{"formula": "Y₂Ni₆B", "sg": "Fm3̄m", "xc": "DFT (r2SCAN)", "intraband plasma frequency [eV]": 1.68, "Fermi velocity v_F (rms) [×10⁵ m/s]": 2.46, "λ × ρ_0 [×10⁻¹⁶ Ω m²]": 64.3, "spin polarisation of the current [%]": 49}
{"formula": "PbO", "sg": "P63mc", "xc": "r2SCAN with spin–orbit coupling", "SOC-induced valence-band spin splitting [meV]": 0.00, "spin splitting Δ_CB [meV]": 0.00, "conduction band spin splitting parameter α_c [eV Å]": 0.05}
{"formula": "Ba₂Ta₂O₇", "sg": "C2/m", "xc": "DFT (r2SCAN)", "elastic stiffness constant C11 [GPa]": 85.1, "elastic stiffness constant C12 [GPa]": 40.5, "elastic stiffness constant C13 [GPa]": 49.4, "elastic stiffness constant C22 [GPa]": 67.1, "elastic stiffness constant C23 [GPa]": 49.8, "elastic stiffness constant C33 [GPa]": 67.8}
{"formula": "NbMoSi", "sg": "P6̄2m", "xc": "DFT (r2SCAN)", "remark": "metallic, and in good metals electrons carry most of the heat", "electronic thermal conductivity from the Wiedemann–Franz law at 300 K [W/mK]": 11, "B/G": 1.89, "longitudinal sound velocity v_L [km s⁻¹]": 7.08, "sound velocity v_T (shear mode) [km s⁻¹]": 3.94, "average sound velocity [km s⁻¹]": 4.39, "Debye temperature (Θ_D) [K]": 526, "theoretical minimum κ_L [W/mK]": 1.3}
{"formula": "Ca₂MgGeN", "sg": "P4/mmm", "xc": "DFT (r2SCAN)", "width of the hyperbolic region [eV]": 0.57, "mean interband ε″ (800–2500 nm)": 8.0}
{"formula": "Li₂ReO₃", "sg": "R3̄c", "xc": "DFT (r2SCAN)", "B/G": 1.55, "longitudinal sound velocity v_L [km s⁻¹]": 6.40, "sound velocity v_T (shear mode) [km s⁻¹]": 3.77, "average sound velocity [km s⁻¹]": 4.18, "Debye temperature (Θ_D) [K]": 603, "theoretical minimum κ_L [W/mK]": 1.8}
{"formula": "PdAu2", "sg": "R-3m", "xc": "DFT (r2SCAN)", "average Bader volume of Pd [Å^3]": 15.5, "average Bader volume of Au [Å^3]": 17.2}
{"formula": "SrAg₃O₄", "sg": "Pm3̄n", "xc": "DFT (r2SCAN)", "Ag 4d PDOS at E_F (states/eV/Ag atom)": 0.37, "Sr 4d PDOS at E_F (states/eV/Sr atom)": 0.014, "O 2p PDOS at E_F (states/eV/O atom)": 0.39}
{"formula": "YZn₂In₂", "sg": "I4/mmm", "xc": "DFT (r2SCAN)", "CIELAB lightness L*": 81, "a* value": 0.00, "b* value": -1, "CIE 1976 a,b chroma": 1}
{"formula": "C15 ScNi₂", "xc": "DFT (r2SCAN)", "formation energy per atom [eV per atom]": -0.49, "experimental value": "formation enthalpy = -129 kJ/mol, or -0.446 eV per atom (give or take 0.024, by direct synthesis calorimetry)"}
{"formula": "LaAgOS", "sg": "P4bm", "xc": "DFT (r2SCAN)", "elastic stiffness constant C11 [GPa]": 148, "elastic stiffness constant C12 [GPa]": 56.2, "elastic stiffness constant C13 [GPa]": 50.3, "elastic stiffness constant C33 [GPa]": 92.6, "elastic stiffness constant C44 [GPa]": 12.5, "elastic stiffness constant C66 [GPa]": 51.5}
{"formula": "AsP", "sg": "C2/m", "xc": "r2SCAN+rVV10", "CIELAB lightness L*": 65, "a* value": 1, "b* value": -2, "CIE 1976 a,b chroma": 2}
{"formula": "FrCuPaSe₃", "sg": "Cmcm", "xc": "r2SCAN+rVV10", "mean Bader charge on francium atoms [e]": 0.81, "mean Bader charge on copper atoms [e]": 0.33, "mean Bader charge on protactinium atoms [e]": 2.07, "mean Bader charge on selenium atoms [e]": -1.07}
{"formula": "Tl₂HgNpCl₈", "sg": "P2/m", "xc": "r2SCAN+rVV10", "magnetization M [μ_B/atom]": 0.25}
{"formula": "Eu2V2O7", "sg": "C2/m", "xc": "DFT (r2SCAN)", "mean Bader charge on europium atoms [e]": 1.85, "mean Bader charge on vanadium atoms [e]": 2.22, "mean Bader charge on oxygen atoms [e]": -1.16}
{"formula": "CsZn₄As₃", "sg": "P4/mmm", "xc": "DFT (r2SCAN)", "splitting of the top two valence bands [eV]": 0.00}
{"formula": "CuCoF4", "sg": "Cmmm", "xc": "r2SCAN+U", "electron band mass [m₀]": 2.30}
{"formula": "Ce₂PuHf₃N₆", "sg": "C2/m", "xc": "DFT (r2SCAN)", "magnitude of the spin contribution to the cerium magnetic moment in the presence of SOC [Bohr magnetons]": 0.45, "magnitude of the spin contribution to the plutonium magnetic moment in the presence of SOC [Bohr magnetons]": 4.21}
{"formula": "MnH₂Se₂O₈", "sg": "P2₁/c", "xc": "r2SCAN+U", "3d-projected electron count per Mn site in the occupied bands": 5.1, "normalized first moment of the occupied Mn 3d projected density of states about the VBM [eV]": -1.83, "1s-projected electron count per H site in the occupied bands": 0.3, "normalized first moment of the occupied H 1s projected density of states about the VBM [eV]": -8.36, "4p-projected electron count per Se site in the occupied bands": 1.4, "normalized first moment of the occupied Se 4p projected density of states about the VBM [eV]": -6.76}
{"formula": "Pd₅S₂", "sg": "C2/c", "xc": "DFT (r2SCAN)", "V_zz at the S nucleus [×10²¹ V/m²]": 1.48, "(V_xx − V_yy)/V_zz at the S site": 0.96, "S quadrupolar coupling constant C_Q (absolute value) [MHz]": 2.48, "highest ν_NQR(S) [MHz]": 1.42}
{"formula": "Rb₂BaPb₂S₄", "sg": "C2/m", "xc": "r2SCAN+rVV10", "6p-projected electron count per Pb site in the occupied bands": 1.9, "3p-projected electron count per S site in the occupied bands": 5.0, "normalized first moment of the occupied S 3p projected density of states about the VBM [eV]": -1.66}
{"formula": "Cs₃La₂TbTe₆", "sg": "C2/m", "xc": "r2SCAN+rVV10", "electron band mass [m₀]": 0.53}
{"formula": "Zr3Pt3ZnAl2", "sg": "Amm2", "xc": "DFT (r2SCAN)", "formation energy per atom [eV per atom]": -1.07}
{"formula": "CoAlCr₄S₈", "sg": "F4̄3m", "xc": "DFT (r2SCAN)", "bulk modulus [GPa]": 97}